First-principles data

HSE06+D3(BJ) run on Br2 F1 Nb1 O1 (C2) finished: calculated band-gap energy = 3.40 eV
r²SCAN+SOC run on Co1 Ru5 Ta2 (I4/mmm), pressure: 6 GPa finished: calculated band-gap energy = 0.00 eV
HSE run on calcium ferrite-type CaAl2O4 (Pnma) finished: calculated band-gap energy = 6.79 eV
HSE run on wurtzite BP (P63mc) finished: calculated band-gap energy = 1.70 eV; vs observed: BP (adamantine, F-43m): band gap = 2.0 eV (300 K)
TASK run on Mg1 O8 S2 Sr1 (R-3), +3% equibiaxial strain in (0001) finished: calculated band-gap energy = 8.83 eV
GW (G0W0@HSE06) run on strontium tellurate (SrTeO4) (R-3m) finished: calculated band-gap energy = 1.76 eV
HSE run on BaRaSe2 (Pmmn), 2 + 2 superlattice finished: calculated band-gap energy = 2.93 eV
r²SCAN50 run on Mg4SnGeO8 (P3m1) finished: calculated band-gap energy = 7.82 eV
r²SCAN+D3(BJ) run on H4 K1 Mg1 Rb1 (I4mm), pressure: 20 GPa finished: calculated band-gap energy = 4.26 eV
DD-PBE0 run on Cd2 Sn1 Te5 Zn2 (R3m) finished: calculated band-gap energy = 1.22 eV
r²SCAN run on Mg1 Pt3 (Fmmm) finished: calculated band-gap energy = 0.00 eV
HLE17 run on ordered Sn0.75Ge0.25O2 (Pmmm) finished: calculated band-gap energy = 1.30 eV
evGW@r²SCAN run on Bi1 Rh1 Se1 (P2_13), using the RhSbSe cell parameters finished: calculated band-gap energy = 1.04 eV
HSE run on Al3 Ga1 In3 Sb7 (R3m) finished: calculated band-gap energy = 0.60 eV
DD-PBE0 run on ordered RbBr0.75I0.25 (Cmmm) finished: calculated band-gap energy = 6.75 eV
GGA-PBEsol run on As1 Mg1 Na1 (P-6m2) finished: calculated band-gap energy = 0.00 eV
r²SCAN run on Sn1 W1 (I4/mmm) finished: calculated band-gap energy = 0.00 eV
r²SCAN run on CaCuGa2Ge (I4mm) finished: calculated band-gap energy = 0.00 eV
HISS+SOC run on ordered Ta0.5Nb0.5As2 (Cm), uniaxial strain ∥ [001]: -1.5% finished: calculated band-gap energy = 0.00 eV
rSCAN run on NbMo5 (P4/mmm) finished: calculated band-gap energy = 0.00 eV
SCAN run on Ba2 Br1 C1 I1 N2 (Cm), pressure: 3 GPa finished: calculated band-gap energy = 4.19 eV
B3LYP run on HfOsIrAl (F-43m) finished: calculated band-gap energy = 1.23 eV
HSE run on CaMg5As4 (P-3m1) finished: calculated band-gap energy = 1.64 eV
GGA-PBEsol run on B19 MoRh (Pmma), +1.2% uniaxial strain along [010] finished: calculated band-gap energy = 0.00 eV; vs observed: unstrained MoRh (phase not stated): band gap = 0 eV (a metal, no gap)
GGA-PBEsol run on ordered Ga0.25Al0.75P0.25As0.75 (Cm), using the GaAl3PSb3 cell parameters finished: calculated band-gap energy = 0.40 eV
DD-r²SCANH run on magnesium dioxide (MgO2) (Pa-3), uniaxial strain ∥ [001]: +1.5% finished: calculated band-gap energy = 8.90 eV; vs observed: MgO2 (Pa-3): optical gap = 4.41 eV (nanostructure, UV-Vis absorption)
HSE run on Al3 N1 O3 (R-3m) finished: calculated band-gap energy = 5.86 eV
WC run on Cu1 Ge2 Hf1 Pd1 (I-4m2) finished: calculated band-gap energy = 0.00 eV
GGA-PBEsol run on F7 Na3 Ti1 (R3m) finished: calculated band-gap energy = 4.15 eV
AK13 run on Al1 B2 N3 (Cm), +1% equibiaxial strain in (001) finished: calculated band-gap energy = 3.75 eV
HSE12s run on KCuO (Cmcm) finished: calculated band-gap energy = 2.75 eV
HISS run on CuAl2-type In2Cu, sheared by +1.5% between the [001] and [100] axes finished: calculated band-gap energy = 0.00 eV